First-principles data

CaHfO₃ in No. 148 / PET-OMat-S (machine-learned potential) / isotropic average of the lattice thermal conductivity tensor at 300 K: 7.705 W/mK / in-plane (⊥ c) lattice thermal conductivity at 300 K: 8.290 W/mK / κ_L along the c axis at 300 K: 6.536 W/mK / κ_l,avg (300 K, no isotope scattering): 7.743 W/mK
LaAgSi in No. 109, +2.4% biaxial strain parallel to (001) / r2SCAN meta-GGA / lowest zone-center optical phonon frequency (negative if imaginary): 65.75 cm^-1
C₃Ge₃Si₂ in No. 25 / r2SCAN meta-GGA / mean atomic volume: 14.5 Å^3/atom
ordered Zn₀.₅Hg₀.₅O in No. 15, -4.5% biaxial strain parallel to (001) / CHGNet 0.3.0 (machine-learned potential) / mean atomic volume: 13.5 Å^3/atom
Rb₂AuBr in No. 63 / HSE06 hybrid DFT (remark: without LO-TO splitting) / highest-frequency Γ mode without LO–TO splitting: 104 cm^-1
Ba₄Mg₂BiAsSb₂ in No. 6 / HSE06 hybrid DFT / lowest zone-center optical phonon frequency (negative if imaginary): 39.92 cm^-1
ordered In₀.₄Al₀.₆N in No. 160 / r2SCAN meta-GGA / a-axis length: 3.256 angstrom / lattice parameter c: 40.51 angstrom / crystal density: 5.098 g cm⁻³ / mean nearest-neighbour (NN) spacing: 1.929 angstrom / shortest Al–neighbor distance in the first coordination shell: 1.854 angstrom / distance from Al to its farthest first-shell neighbor: 1.972 angstrom
MnAu₂ in No. 71 / DFT (PBEsol) / mean atomic volume: 16.0 Å^3/atom
SnGeAs2 in I-42d / r2SCAN meta-GGA (remark: doubtful: it relaxed to a cell whose proportions differ from the given one's by over 8%) / enthalpy of formation: 0.16 eV per atom
ordered Ta₀.₅Nb₀.₅Mo₃ in No. 123 / PET-OMat-S (machine-learned potential) / lowest zone-center optical phonon frequency (negative if imaginary): 128.2 cm^-1
W₃MoS₃Se₅ in No. 156, pressurized to 3 GPa / PET-MAD-S 1.6+D3(BJ) (machine-learned potential) / mean atomic volume: 18.5 Å^3/atom
GaAlN2 in I-42d, +2.4% biaxial strain in the (100) plane, other dimensions held / DFT (PBEsol) / E_strained − E_unstrained: 15.30 meV/atom / mean in-plane stress (negative in compression): 9.416 GPa
BeCdSe2 in P-4m2, on the lattice of BeZnSe2 / DFT (PBEsol) / static relative permittivity: 9.2
AlB₂N₃ in No. 156, pressurized to 3 GPa / DFT (PBEsol) / theoretical minimum direct band gap: 4.007 eV
KLi₂Sb in No. 225 / HSE06 hybrid DFT / lowest zone-center optical phonon frequency (negative if imaginary): 123.3 cm^-1
GaAl₅N₆ in No. 156, [0001] axis strained uniaxially by -3% / optB88-vdW / theoretical minimum direct band gap: 3.766 eV
MoRu₃Si₂ in No. 123 / r2SCAN meta-GGA / mean atomic volume: 13.1 Å^3/atom
ordered InP₀.₄As₀.₆ in No. 8, pressurized to 6 GPa / r2SCAN meta-GGA / theoretical minimum direct band gap: 0.874 eV [expt.: InP0.4As0.6 (alloy, F-43m): band gap 0.79 eV (film, 77 K, photoluminescence)]
YScPtPd in No. 216 / DFT (PBEsol) / theoretical band-gap energy: 0.00 eV
ScInW₂N₆ in No. 6 / DFT (PBEsol) / mean atomic volume: 14.0 Å^3/atom
ZrPtIn in No. 189 / PBEsol+SOC (remark: doubtful: it includes the strain energy of another functional's geometry) / enthalpy of formation: -0.82 eV per atom
Ag₃As₁₁ in No. 8, +1% biaxial strain parallel to (001) / MACE-MPA-0 (machine-learned potential) / lowest zone-center optical phonon frequency (negative if imaginary): 41.07 cm^-1
Nb₄GeC₂Sb in No. 187 / optB88-vdW / enthalpy of formation: -0.52 eV per atom
Ti6RuTe2 in P-62m / DFT (PBEsol) / electronic DOS in a window of about ±0.2 eV centered on the Fermi energy: 1.005 states/eV per atom / arithmetic mean of the Voigt and Reuss shear moduli: 60.32 GPa / isotropic Young's modulus in the Voigt–Reuss–Hill (VRH) scheme: 157.6 GPa / C11: 213.3 GPa / C12: 115.5 GPa / C13: 91.82 GPa